First-principles data

Formula; Symmetry; Case; measured; Method; Remark; Average volume per atom [A^3/atom]
Ge3Si3N8; R3; +2.25% biaxial strain in the (0001) plane; -; PET-OMat-S (machine-learned potential); -; 11.1
hexagonal Pd3Sn; P-6m2; -; Pd3Sn (Pm-3m): volume 15.71 Å³/atom (diffraction); PET-OMAD-S (machine-learned potential); -; 16.6
MgMnZnN3; Cc; -1.2% biaxial strain in the (100) plane; -; PET-OMat-S (machine-learned potential); -; 11.6
AlB2N2P; Imm2; -; -; SevenNet-l3i5 (machine-learned potential); -; 13.6
trigonal WReSeTe3; P3m1; -; -; PBE+D3(BJ); -; 22.7
Au3Cu4; Imm2; -1% biaxial strain in the (001) plane; -; EAM (force field); doubtful: it relaxed to a cell whose proportions differ from the given one's by over 8%; 13.7
orthorhombic ordered Si0.5Ge0.5O2; Cmmm; -; -; r²SCAN; -; 8.6
AlB4N4Sb; Cm; -; -; rev-vdW-DF2; -; 13.7
rhombohedral TlBiS2; R-3m; (0001) plane strained biaxially by +0.75%; unstrained TlBiS2 (R-3m): volume 26.59 Å³/atom (295 K, diffraction); PET-OMat-S (machine-learned potential); -; 27.9
TiN; -; -1.5% strain applied along the [001] axis; unstrained TiN (Fm-3m): volume 9.49 Å³/atom (diffraction); GGA-PBE; -; 9.5
8H-ZnS; P63mc; -; volume 19.71 Å³/atom (8-layer polytype, diffraction); GGA-PBEsol; -; 19.2
rosiaite (PbSb2O6); -; (10-10) plane strained biaxially by +0.8%; unstrained PbSb2O6 (P-31m): volume 14.49 Å³/atom (diffraction); r²SCAN; -; 14.9
TiPt3Se8; C2/m; +2.4% biaxial strain in the (100) plane; -; rev-vdW-DF2; -; 21.5
Bi2Te3; R-3m; -0.75% biaxial strain in the (0001) plane; unstrained Bi2Te3 (R-3m): volume 33.95 Å³/atom (diffraction); PET-OMAD-S+D3(BJ) (machine-learned potential); -; 31.4
trigonal ordered Ga0.5Al0.5N; P3m1; -; -; GGA-PBEsol; -; 10.9
tetragonal Pb2TiRuO6; P4/mmm; -; -; r²SCAN; doubtful; 12.3
CsCuO2; Cmcm; -0.75% biaxial strain in the (001) plane; unstrained CsCuO2 (Cmcm): volume 21.59 Å³/atom (diffraction); GGA-PBEsol; -; 21.2
ZnNi2O4; Fd-3m; -1% biaxial strain in the (111) plane; -; CHGNet 0.3.0 (machine-learned potential); -; 10.2
hexagonal MoSSe; P-6m2; -1.6% strain applied along the [1-100] axis; -; LDA; -; 18.1
trigonal PtSeTe; P3m1; -1.2% strain applied along the [11-20] axis; -; MACE-MPA-0 (machine-learned potential); doubtful: it relaxed to a cell whose proportions differ from the given one's by over 8%; 23.9
cubic NbNiSi; F-43m; -; -; GGA-PBE; -; 15.2
rock-salt CaS; Fm-3m; pressurized to 2 GPa; CaS (Fm-3m) at ambient pressure: volume 23.03 Å³/atom (diffraction); r²SCAN; -; 22.5
trigonal PtGeSb2Te5; P3m1; (0001) plane strained biaxially by +0.75%; -; rev-vdW-DF2; -; 28.3
rock-salt CaTe; Fm-3m; -; volume 31.93 Å³/atom (diffraction); GGA-PBE; -; 32.8